Calculated properties

| Compound | Symmetry | Case | Method | Remark | Result | expt. |
|---|---|---|---|---|---|---|
| S<sub>3</sub>SbSc | Pnma | neutral scandium-site vacancy (V<sub>Sc</sub>) | r2SCAN | - | change of the net moment by a vacancy 1 μB | - |
| Li<sub>5</sub>MgNaTe<sub>4</sub> | P2<sub>1</sub>/m | - | r2SCAN | - | density-of-states mass of the electrons 1.07 mₑ; density-of-states mass of the holes 1.60 mₑ; mean hole mass in r2SCAN 1.25 mₑ; electrons' least distance to the next band, among the states near their edge 0.00 eV; electron mass in the lightest direction 0.38 mₑ; electron mass in the heaviest direction 0.89 mₑ | - |
| Ni<sub>6</sub>Pd<sub>5</sub>W<sub>4</sub> | Immm | - | r2SCAN | - | volume 13 Å³/atom | - |
| KLi<sub>3</sub>Mg<sub>4</sub>O<sub>48</sub>Si<sub>16</sub>V<sub>4</sub> | P-1 | - | r2SCAN | - | density 2.78 g/cm³; energy above competing phases 20 meV/atom; cohesive energy 6.08 eV/atom | - |
| Ge<sub>3</sub>Ti<sub>5</sub> | P6<sub>3</sub>/mcm | - | r2SCAN | - | formation energy -0.8 eV/atom | formation enthalpy = -558.4 kJ/mol (powder, 298 K, Knudsen effusion mass spectrometry) |
| CaHfSe<sub>6</sub>Y<sub>2</sub> | C2/m | spin polarisation off | r2SCAN+rVV10 | - | computed least direct gap 2.10 eV | - |
| SbSi<sub>5</sub>Ti<sub>3</sub> | Pmmn | - | r2SCAN | - | shear modulus 113 GPa; Young's modulus 263 GPa | - |
| Al<sub>2</sub>MgSe<sub>4</sub> | R-3m | - | HSE06+D3 | - | computed band gap 2.2 eV | - |
| AuPdY(1 1 0) surface | I4mm | - | r2SCAN | - | surface energy 1.0 J/m2 | - |
| Zr8Rh4B19 | P-3m1 | - | r2SCAN | - | formation energy -0.9 eV/atom | - |
| Ba2ZnAlF9 | Pnma | - | r2SCAN | - | net magnetic moment 0.0 μB/atom | - |
| F<sub>8</sub>Sb<sub>2</sub>Zn | C2/m | - | rev-vdW-DF2 | - | volume 15 Å³/atom | - |
| BCa<sub>2</sub>Pd<sub>6</sub> | Fm-3m | - | r2SCAN | - | shear modulus 48.5 GPa; Young's modulus 129 GPa | - |
| anatase titanium dioxide | I4<sub>1</sub>/amd | - | the study of doping limits (r2SCAN, against HSE06's band edges) | - | p-type doping limit above the valence-band top 1.74 eV; n-type doping limit below the conduction-band bottom -0.94 eV | - |
| Al24ZrGe4TcO48 | P2 | - | r2SCAN | the magnetic order is undecided | largest atomic moment 1.67 μB; magnetisation 0.04 T; lead of parallel spins over the best other order 0.0 meV per magnetic atom | - |
| O<sub>14</sub>Ru<sub>4</sub>Ta<sub>3</sub> | P4<sub>2</sub>/mnm | - | r2SCAN | - | largest atomic moment 0.58 μB; magnetisation 0.00 T; size of the spin polarisation at Fermi level 0.00 % | - |
| Cu<sub>2</sub>O<sub>12</sub>Ti<sub>5</sub> | P2<sub>1</sub>/c | - | r2SCAN+U+rVV10 | - | largest atomic moment 0.68 μB; magnetisation 0.00 T; lead of parallel spins over the best other order -22 meV per magnetic atom | - |
| Mn2SiN3 | Cmc21 | - | r2SCAN, with faces that a learned potential relaxed and DFT didn't | - | formation energy of a 5 nm particle, from slabs that a learned potential relaxed and DFT didn't -0.668 eV per atom | - |
| C<sub>4</sub>MgOSi<sub>4</sub>(0001) surface | P3m1 | - | PBEsol | may be polar | surface energy 2.4 J/m2 | - |
| Co<sub>12</sub>Fe<sub>7</sub>Si<sub>5</sub> | C2/m | - | r2SCAN | - | net magnetic moment 1.7 μB/atom | - |
| Fe<sub>2</sub>Ge<sub>2</sub>SiZr<sub>3</sub> | Cmcm | - | r2SCAN | the magnetic order is undecided | largest atomic moment 2.36 μB; magnetisation 0.37 T; size of the spin polarisation at Fermi level 4 %; lead of parallel spins over the best other order 0.0 meV per magnetic atom | - |
| Au3Ti6N4 | P3m1 | - | r2SCAN | - | shear modulus 75 GPa; Young's modulus 199 GPa | - |
| B<sub>2</sub>FeIr<sub>5</sub>Th<sub>2</sub> | P4/mbm | - | r2SCAN | - | bulk modulus 212 GPa | - |
| Al<sub>2</sub>BeLa<sub>2</sub>O<sub>7</sub>(2 0 1) surface | P-42<sub>1</sub>m | - | r2SCAN | - | surface energy 1.1 J/m2 | - |